DFT-r2SCAN gives EuNi4Cu (P-6m2) an average volume per atom of 13.9 Å^3/atom. DFT-HSE06 gives WSe$_{2}$ (P$\bar{6}$m2) a theoretical band-gap energy of 1.91 eV. In the lab, WSe2 (P-6m2) shows an optical gap of 1.66 eV (film, 1 layer, 300 K, micro-photoluminescence). DFT-r2SCAN gives FeCoRhGa (F$\bar{4}$3m) a heat of formation of -0.41 eV atom⁻¹. DFT-PBE predicts that Cs$_{4}$PtI$_{2}$ (Pbam) has a theoretical smallest direct gap of 1.77 eV. r2SCAN+rVV10 gives Ti$_{2}$NiBeGe$_{2}$ (P$\bar{4}$m2) a calculated density of 6.34 g/cm³, an E$_{hull}$ (compound itself excluded from the hull) of 27 meV per atom, a cohesion energy of 5.06 eV atom⁻¹ and an electronic DOS g(E$_{F}$) of 0.47 per eV per atom. DFT-r2SCAN gives Mg$_{2}$NCl (R$\bar{3}$m) a heat of formation of -1.38 eV atom⁻¹. DFT-PBE predicts that TbRu3B2 (P6/mmm, No. 191) (remark: 4f moments left out) has a net spin moment of 0.00 μB/atom. r2SCAN+U gives K$_{2}$CoO$_{3}$ (Imm2) a theoretical band-gap energy of 1.33 eV. DFT-r2SCAN gives ThPa$_{4}$P$_{5}$ (I4/m) a rigidity modulus of 66 GPa and an elastic modulus of 169 GPa. r2SCAN+rVV10 gives EuLuCuTe3 (Cmcm) an average volume per atom of 27.9 Å^3/atom. DFT-PBE predicts that TiBe$_{3}$ (R$\bar{3}$m) has a largest atomic magnetic moment of 0.63 μ_B, a spontaneous magnetization of 0.21 T, an absolute spin polarisation at the Fermi level of 26 % and an energy by which FM order is favored over the best competing order of 25 meV per magnetic atom. DFT-r2SCAN gives LaTcAsO (P4/nmm) an average volume per atom of 18.5 Å^3/atom.